DFT results

At the r²SCAN level, CdInAlSe3Te (P1) (+2.4% uniaxial strain along [100]) shows an atomic volume of 29.5 Å³ per atom. According to PBEsol, orthorhombic Na2LiTlI4 (Cmmm) (-1% biaxial strain in the (010) plane) has an atomic volume of 32.5 Å³ per atom. At the PBEsol level, Ga3AlBAs5 (Imm2) shows an atomic volume of 20.8 Å³ per atom. At the LDA level, YPb2 (Cmcm) shows an atomic volume of 26.2 Å³ per atom. Measurements on it find a volume of 27.77 Å³/atom (diffraction). According to PET-MAD-S 1.6 (machine-learned potential), rhombohedral TlGaCl6 (R-3) has an atomic volume of 23.5 Å³ per atom. According to r²SCAN, rhombohedral Y2ZnFe3 (R-3m) (remark: doubtful) has an atomic volume of 17.3 Å³ per atom. According to r2SCAN+D3(BJ)-ATM, CuAu-ordered AgInSe2 has an atomic volume of 27.7 Å³ per atom. In the lab, AgInSe2 (I-42d) shows a volume of 27.27 Å³/atom (diffraction). According to vdW-DF-C09, Mg2Al2S2Se3 (P-3m1) has an atomic volume of 22.0 Å³ per atom. At the HSE06 level, rhombohedral In3Al2Sb2As3 (R3m) (-2% uniaxial strain along [1-100]) shows an atomic volume of 28.4 Å³ per atom. At the MEAM (force field) level, alpha-Ti (+1% uniaxial strain along [11-20]) shows an atomic volume of 17.7 Å³ per atom. In the lab, unstrained Ti (P63/mmc) shows a volume of 17.66 Å³/atom (diffraction). At the PBEsol level, monoclinic SrIn2O4 (C2) shows an atomic volume of 15.2 Å³ per atom. Experimentally, SrIn2O4 (Pnma) has a volume of 13.10 Å³/atom (diffraction). According to optB88-vdW, tetragonal MgZnO2 (P4/mmm) has an atomic volume of 9.8 Å³ per atom. According to HISS+SOC, MgAuCu2 (I4/mmm) has an atomic volume of 14.7 Å³ per atom. At the PBEsol level, monoclinic La2TaNbS8 (C2) shows an atomic volume of 22.6 Å³ per atom. At the LDA level, tetragonal Ca4AsSeSCl (I-4m2) (-1% uniaxial strain along [100]) shows an atomic volume of 23.5 Å³ per atom. At the r2SCAN+SOC level, LaMgZn2 (Amm2) shows an atomic volume of 23.5 Å³ per atom.